HSE06+D3 predicts that MnO3Cl in Cmc21 (at 2 GPa) has a calculated VBM–CBM gap of 3.03 eV.

In the lab, unstrained ZrSi (phase not stated) shows a band gap of 0 eV (metallic, no gap). GGA-PBEsol predicts that β-ZrSi in Cmcm (-3% uniaxial strain along [001], other dimensions held) has a calculated VBM–CBM gap of 0.00 eV.

DFT-LDA predicts that trigonal Ni2RuTiSi5 in P3m1, No. 156 has a calculated VBM–CBM gap of 0.00 eV.

GGA-PBEsol gives WCo2Rh in I4/mmm (at 5 GPa) a calculated VBM–CBM gap of 0.00 eV.

HSE predicts that orthorhombic AgC2N3 in Cmcm, No. 63 (-1% uniaxial strain along [001]) has a calculated VBM–CBM gap of 4.21 eV.

TASK gives Li2Sn3PbTe6 in C2/m a calculated VBM–CBM gap of 0.00 eV.

HSE06+D3(BJ) gives monoclinic V2PtS6 in C2/m, No. 12 (at 6 GPa) a calculated VBM–CBM gap of 0.00 eV.

HSEsol gives cubic MoZnBa2O6 in Fm-3m, No. 225 a calculated VBM–CBM gap of 3.68 eV.

r2SCAN0 gives orthorhombic CO2 in Pbcn, No. 60 (-2.25% biaxial strain in the (100) plane) a calculated VBM–CBM gap of 9.49 eV.

N12-SX gives trigonal Al4GaB3N8 in P3m1, No. 156 a calculated VBM–CBM gap of 2.08 eV.

GW (G₀W₀@r2SCAN) predicts that triclinic Hg5Cd3O8 in P1, No. 1 (at 6 GPa) has a calculated VBM–CBM gap of 1.45 eV.

PBEsol+SOC predicts that rhombohedral MoRaF6 in R-3m, No. 166 (remark: doubtful: so small a gap may close between the k-points) has a calculated VBM–CBM gap of 0.05 eV.

HSE predicts that orthorhombic Sn2Ni3Sb in Cmcm, No. 63 has a calculated VBM–CBM gap of 0.00 eV.

Measurements on In0.5Ga0.5N (alloy, wurtzite, P63mc) find a band gap of 1.75 eV (film, 295 K, optical absorption). M05 gives trigonal GaInN2 in P-3m1, No. 164 a calculated VBM–CBM gap of 2.27 eV.

HSE gives rhombohedral AmRbO2F2 in R-3m, No. 166 (remark: doubtful: the run may have ended in a false, metastable or unconverged electronic or spin state) a calculated VBM–CBM gap of 2.65 eV.

GGA-PBEsol predicts that orthorhombic InAl3Ru2Ag in Amm2, No. 38 has a calculated VBM–CBM gap of 0.00 eV.